DFT results

Formula	Space group	Case	Theory	Remark	Result	lab value
MnPt2	Immm, #71	-	HSE	not the ground state	V/N 15 Å³ per atom	-
HgGa4P4Se	R3m, #160	-	PET-MAD-S 1.6 (machine-learned potential)	-	formation energy from the elements -0.4 eV per atom	-
Mg3GaC	Pm-3m, #221	-	SevenNet-l3i5 (machine-learned potential)	-	longitudinal acoustic velocity (polycrystalline average) 5.936 km s⁻¹; shear sound speed (polycrystalline) 3.190 km s⁻¹; θD from the mean sound velocity 411.1 K	-
SrSn2	I41/amd	-	HSE	doubtful: it includes the strain energy of another functional's geometry	formation energy from the elements -0.4 eV per atom	-
RhCu4Al3	P3m1, #156	-	GGA-PBEsol	-	density of electronic states g(E) within roughly 0.2 eV on either side of the Fermi level 0.358 states/eV per atom; GH 51.16 GPa; isotropic Young's modulus in the Voigt–Reuss–Hill (VRH) scheme 136.7 GPa; elastic stiffness constant C11 206.2 GPa; elastic stiffness constant C12 101.3 GPa; elastic stiffness constant C13 96.15 GPa	-
ZrTa3B4	Pmm2, #25	-	WC	-	density of electronic states g(E) within roughly 0.2 eV on either side of the Fermi level 0.231 states/eV per atom	-
ordered In0.5Al0.5As0.25Sb0.75	P-4m2, #115	-	HSE	-	formation energy from the elements -0.3 eV per atom	-
Li4NI	P4/nmm	-	DFT-LDA	without LO-TO splitting	maximum zone-center phonon frequency (no LO-TO splitting) 715 cm⁻¹	-
NaGaS2	I-42d, #122	-	r²SCAN0+SOC	-	calculated energy band gap 4.8 eV	-
Pb4SnTe5	Immm, #71	-	PET-OMAD-S (machine-learned potential)	-	bulk modulus K 40 GPa	-
Au2Ag2In3Sn5	Fmm2, #42	-	DFT-LDA	doubtful: it includes the strain energy of another functional's geometry	formation energy from the elements -0.1 eV per atom	-
CaMo2O4	Cmcm	-	PBEsol+DMFT	-	largest paramagnetic-state d-shell local moment at long times 0.482 Bohr magnetons; maximum short-time (τ = 0) d-shell moment 1.690 Bohr magnetons; quasiparticle mass renormalization 2.158	-
LiZrPtGa	F-43m, #216	(001) in-plane biaxial strain of +1.5%	optB88-vdW	-	V/N 16 Å³ per atom	-
TiMoTe4	P-6m2, #187	-	r²SCAN+rVV10	without LO-TO splitting	maximum zone-center phonon frequency (no LO-TO splitting) 293 cm⁻¹	-
molybdenum monophosphide	P-6m2, #187	(11-20) in-plane biaxial strain of +3%	GGA-PBEsol	-	V/N 15 Å³ per atom	unstrained MoP (P-6m2): volume 14.35 Å³/atom (diffraction)
ZrV2Al2	P4/mbm	-	HSE	-	V/N 16 Å³ per atom	-